Computed values

r2SCAN+DMFT at 600 K, paramagnetic run on scheelite-type RbOsO₄, double counting: following, kelvin: 600 finished: DMFT gap in the paramagnetic phase = 0.0 eV, largest long-time local moment (z component, paramagnetic DMFT) = 0.62 μB, largest DMFT instantaneous on-site magnetic moment (z component) = 1.69 μB
DFT (r2SCAN) run on Zr₃TaO₃NS₄ (C2/m, no. 12) finished: net spin moment = 0.00 μB/atom
G0W0@r2SCAN (with r2SCAN's spin-orbit coupling added) run on Ca₂SnGeTe₄ (Cmmm, no. 65) finished: calculated direct QP gap (G₀W₀+SOC) = 0.63 eV, calculated minimum direct gap minus fundamental gap from G0W0 with spin-orbit coupling = 0.00 eV
DFT (r2SCAN) run on CrB (chromium monoboride) (Cmcm, no. 63), spin-orbit: if heavy finished: ρph(300 K) along the best-conducting direction (r2SCAN, SOC-corrected where applicable) = 9.83 uOhm cm, maximum-to-minimum directional resistivity ratio from r2SCAN with any spin-orbit coupling correction = 2.22, ρph(77 K) from Ziman's formula (r2SCAN, with any SOC correction) = 0.66 uOhm cm, temperature coefficient of the phonon-limited resistivity at 300 K (r2SCAN, with any spin-orbit correction) = 0.457 % per K, electron Drude lifetime τD at T = 300 K from r2SCAN, with spin–orbit correction if any = 12.2 fs, ħω_p (r2SCAN, incl. any SOC correction) = 5.45 eV
hybrid DFT (HSE06) run on Mg₂PdO₄ (Cmmm, no. 65) finished: calculated direct band gap = 3.40 eV
hybrid DFT (HSE06) run on PtSi₂ (Cmce, no. 64) finished: calculated energy gap = 0.00 eV
DFT (r2SCAN) run on LiBe2AlGe4S8Cl8 (C2) finished: lattice thermal conductivity along the a axis at 300 K from the Boltzmann transport equation with r2SCAN = 0.70 W/(m·K), lattice thermal conductivity along the b axis at 300 K (BTE, r2SCAN) = 0.49 W/(m·K), lattice thermal conductivity along [001] at 300 K obtained by solving the BTE with r2SCAN force constants = 0.69 W/(m·K), MFP below which phonons contribute 50% of κ_lat at 300 K (r²SCAN, BTE) = 20.5 nm, isotopically pure average lattice thermal conductivity at 300 K (r2SCAN, BTE) = 0.64 W/(m·K), τ_4ph⁻¹/τ_tot⁻¹ for heat-carrying modes (r2SCAN-BTE, T = 300 K) = 18.0 %
r2SCAN+U run on Pt₂TiO₆ (Pnnm, no. 58) finished: bulk modulus K = 234 GPa
DFT (r2SCAN) run on CuBe₂GaTe₄ (I4̄2m, no. 121) finished: calculated energy gap = 1.09 eV
DFT (r2SCAN) run on (001) Cd₂B₉N₉ surface (P1̄, no. 2) finished: surface energy = 0.05 J/m²
DFT (r2SCAN) run on TaVMnCo₂NiSb₃ (Cm, no. 8) finished: volumetric mass density = 8.98 g/cc, decomposition energy (negative if stable) = 36 meV per atom, cohesive energy = 4.45 eV/atom, N(EF) = 0.43 per eV per atom
r2SCAN+rVV10 run on AgAuSiSe₃ (Cc, no. 9), temperature: 300 finished: phonon thermal conductivity κph in the direction where it is highest, from the Boltzmann equation with r2SCAN at 300 K = 0.93 W/(m·K), isotopically pure average lattice thermal conductivity at 300 K (r2SCAN, BTE) = 0.69 W/(m·K), τ_4ph⁻¹/τ_tot⁻¹ for heat-carrying modes (r2SCAN-BTE, T = 300 K) = 16.1 %, MFP below which phonons contribute 50% of κ_lat at 300 K (r²SCAN, BTE) = 24.9 nm, lattice thermal conductivity along the a axis at 300 K from the Boltzmann transport equation with r2SCAN = 0.44 W/(m·K), lattice thermal conductivity along the b axis at 300 K (BTE, r2SCAN) = 0.68 W/(m·K)
hybrid DFT (HSE06) run on cinnabar HgTe (P3121) finished: calculated direct band gap = 1.19 eV; vs measured: HgTe (F-43m): band gap = 0 eV (a semimetal, at an unstated temperature)
DFT (r2SCAN) run on Sn2Ge (Pnna) finished: calculated energy gap = 0.94 eV
AMSET (on r2SCAN's bands) run on SrLaGaSnO₆ (P2₁, no. 4), wavelength: 248, thickness: 2000, diameter: 50, bias: 3, gap: HSE06, bands: semilocal finished: electron mobility in the photodiode = 75.6 cm²/Vs, μp in the photodiode = 5.3 cm²/Vs
r2SCAN+rVV10 run on (100) Na₃Li₃Sb₂F₁₂ surface (Ia3̄d, no. 230) (remark: perhaps lowered by a distortion) finished: surface energy = 0.25 J/m²
r2SCAN+rVV10 run on (331) Sc₂ZnAl surface (Fm3̄m, no. 225) finished: workfunction = 3.74 eV
DFT (r2SCAN) run on Pd6O3BrCl5 (I-4m2) finished: net spin moment = 0.00 μB/atom
DFT (r2SCAN) run on Cu₃AlS₄ (I4̄2m, no. 121) finished: ΔHf = -0.63 eV/atom
r2SCAN, for the best-conducting or the mean polarisation run on Y₁₄N₉S₅ (R3̄m, no. 166) finished: lowest plasmon energy (best-conducting or mean polarization) = 1.98 eV
DFT (r2SCAN) run on SrCa3Ga4Si4 (P-6m2) finished: G = 43 GPa, E-modulus = 104 GPa
r2SCAN+rVV10 run on (150) Zn₃Sn₂P₄Te surface (F222, no. 22) finished: surface energy = 0.85 J/m²
DFT (r2SCAN) run on Ba2HgTaO6 (Fm-3m), (210) surface finished: workfunction = 5.58 eV
DFT (r2SCAN) run on Na₂AuP (Cmcm, no. 63) finished: G = 17 GPa, E-modulus = 44 GPa
DFT (r2SCAN) run on MgTe7 (C2) finished: atomic volume = 36.0 Å³ per atom
DFT (r2SCAN) run on (101) ZrCuSiAs-type LaZnAsO surface (P4/nmm, no. 129) finished: surface energy = 0.85 J/m²
DFT (r2SCAN) run on Sc₃Ni₂Os₄ (Cmcm, no. 63) finished: bulk modulus K = 211 GPa
r2SCAN+D4 run on (202̄1) α-zirconium surface finished: workfunction = 3.70 eV; vs measured: Zr (hcp, P63/mmc): work function = 4.1 eV (298.15 K)
r2SCAN+rVV10 run on TlHf₃S₆ (P3̄m1, no. 164) finished: bulk modulus K = 42 GPa
r2SCAN+rVV10 run on KVO3 (C2/c) finished: volumetric mass density = 2.49 g/cc, decomposition energy (negative if stable) = 42 meV per atom, cohesive energy = 5.41 eV/atom; vs measured: KVO3 (orthorhombic, Pbcm): density = 2.848 g/cm³ (calculated from measured cell, X-ray density)
strained cells' stresses (r2SCAN+rVV10) run on Se5S (C2/c), temperature: 600, bands: hse06, carriers: electrons, doping: 19 finished: longitudinal modulus used as AMSET input = 29 GPa
r2SCAN+D4 run on Al2C (R-3m) finished: volumetric mass density = 2.78 g/cc, decomposition energy (negative if stable) = 150 meV per atom, N(EF) = 0.16 per eV per atom